* Cu₃GeTe₂ [P6₃/mmc]: DFT-r2SCAN average DOS within approximately ±0.4 eV of the Fermi level 0.312 states/eV per atom
* monoclinic NiWO₄, uniaxially strained by +1.5% along [010]: DFT-PBEsol volume 10.5 A^3/atom; vs experiment: unstrained NiWO4 (P2/c): volume = 10.65 Å³/atom (diffraction)
* SrAu₃Ga intermetallic [P4/nmm]: DFT-r2SCAN volume 22.3 A^3/atom
* ScPt₂Cd intermetallic [P4/mmm], lattice parameters set to ScPt₂Zn values: rMS-RPBEl average DOS within approximately ±0.2 eV of the Fermi level 0.256 states/eV per atom, ⟨vF⟩ 7.897 10⁵ m/s
* Sr₈Sn₃GeP₈ [P1], lattice parameters set to Ba₈Sn₃GeP₈ values: DFT-PBEsol calculated band gap 0.50 eV
* Sn2SiC [R3m]: DFT-PBEsol volume 19.3 A^3/atom
* BaSrBiSbO₆ [F-43m]: DFT-HSE06 a 8.517 Å, volumetric mass density 7.005 g/cm^3, average nearest-neighbor distance 2.218 Å
* CaYLi₂In₂ intermetallic [P-3m1]: PET-OMat-S (machine-learned potential) ΔHf -0.35 eV atom⁻¹
* Zn3CuS4 [P-43m], +3% uniaxial strain along [111]: PBEsol+DMFT max. long-lived d moment (PM state) 0.059 μ_B, maximum instantaneous local moment of a d shell 0.462 μ_B, quasiparticle mass enhancement 1/Z 1.032
* KS [P-62m]: PET-OMAD-S (machine-learned potential) ΔHf -0.96 eV atom⁻¹; vs experiment: formation enthalpy = -432 kJ/mol for K2S2, or -1.12 eV/atom (powder, 298.15 K, National Bureau of Standards selected value from evaluated thermochemical measurements)
* Hf3TiC2Se2 [P-3m1]: SevenNet-l3i5 (machine-learned potential) bulk modulus K 163 GPa
* Nb8Ru3Cu5 [P4mm]: MACE-MPA-0 (machine-learned potential) (remark: without LO-TO splitting) highest Γ-point phonon frequency 197 cm-1
* vanadium oxide (VO₂) [Pbcn]: DFT (LDA) average DOS within approximately ±0.4 eV of the Fermi level 0.548 states/eV per atom, electron spin polarization in an energy window around EF 71.70 %, largest local spin magnetic moment μ_spin 0.799 μ_B
* Ga₃AlPAs₃ [Pmm2], uniaxially strained by -3% along [100]: r2SCANh calculated direct band gap 1.820 eV
* MnGaSbS [R3m]: PET-OMat-S (machine-learned potential) (remark: not the ground state) ΔHf -0.26 eV atom⁻¹
* stannite Cu₂ZnSiTe₄ [I-42m], uniaxially strained by +1.5% along [110]: DFT-r2SCAN volume 26.8 A^3/atom
* Ga₅Al₂P₄Sb₃ [R3m]: PET-OMAD-S (machine-learned potential) elastic stiffness constant C44 29.07 GPa, VRH Poisson's ratio 0.282, Vickers hardness (empirical model) 4.824 GPa, longitudinal acoustic velocity (polycrystalline average) 4.853 km s⁻¹, transverse wave speed cT in a polycrystalline solid 2.673 km s⁻¹, θD from the mean sound velocity 308.9 K
* Cd2GeTe4 [I-42m]: DFT-HSE06 calculated direct band gap 1.934 eV
* nickel aluminum silicide (Ni₁₂AlSi₃) [P4/mmm]: DFT-r2SCAN average DOS within approximately ±0.4 eV of the Fermi level 0.726 states/eV per atom
* C5H4N2O3S2 [P-1]: rVV10 volume 10.9 A^3/atom; vs experiment: volume = 11.38 Å³/atom (293 K, diffraction)
* Al₄GaNP₄ [Imm2], uniaxially strained by -2% along [001]: DFT (LDA) harmonic mean of the directional hole effective masses 0.448 mₑ
* Ga₂AlPSe₃ [Cm]: DFT-HSE06 volumetric mass density 4.356 g/cm^3, average nearest-neighbor distance 2.364 Å, a 12.89 Å, unit-cell parameter b 3.844 Å, c 6.764 Å, conventional-cell β 98.80 °
* tin silicide (Sn₃Si₂) [R-3m], -1% (0001) biaxial strain: MACE-MPA-0 (machine-learned potential) strain energy per atom 1.758 meV atom⁻¹, mean in-plane stress σ∥ (positive = tensile) -0.992 GPa
* uranium antimonide (USb) [P6₃/mmc], starting from the NiAs-type structure: PET-OMat-S (machine-learned potential) bulk modulus K 61 GPa; vs experiment: USb (Fm-3m): bulk modulus = 72.7 GPa (X-ray powder diffraction in a diamond-anvil cell)
* palladium selenide (Pd₂Se₃) [R-3m]: SG4 calculated band gap 0.00 eV
* LaCoSiP [P4/nmm]: DFT-r2SCAN ΔHf -0.97 eV atom⁻¹
* Ta3Nb3In2 [I4mm]: SOGGA average DOS within approximately ±0.2 eV of the Fermi level 0.572 states/eV per atom
* iridium silicide (Ir₂Si) [Fm-3m]: DFT-r2SCAN transverse wave speed cT in a polycrystalline solid 2.145 km s⁻¹, θD from the mean sound velocity 293.8 K
* KPrS2 [R-3m], -0.8% biaxial strain in the (0001) plane: SevenNet-l3i5 (machine-learned potential) volume 28.5 A^3/atom; vs experiment: unstrained KPrS2 (R-3m): volume = 27.77 Å³/atom (302 K, diffraction)
* KNi2S2 [I4/mmm]: vdW-DF-cx average DOS within approximately ±0.2 eV of the Fermi level 1.157 states/eV per atom
* hafnium zirconium oxide (HfZr₃O₈) [C222]: DFT-r2SCAN volume 14.2 A^3/atom
* Na2GaI3 [C2/m], C2/m order: MACE-MPA-0 (machine-learned potential) arithmetic mean of the Voigt and Reuss shear moduli 7.68 GPa, VRH Young's modulus 19.88 GPa, Γ-point frequency of the computational cell's topmost phonon branch 137.8 cm-1, configurational energy (Immm ordering taken as zero) 0.172 meV atom⁻¹, VRH Poisson's ratio 0.295, longitudinal acoustic velocity (polycrystalline average) 2.625 km s⁻¹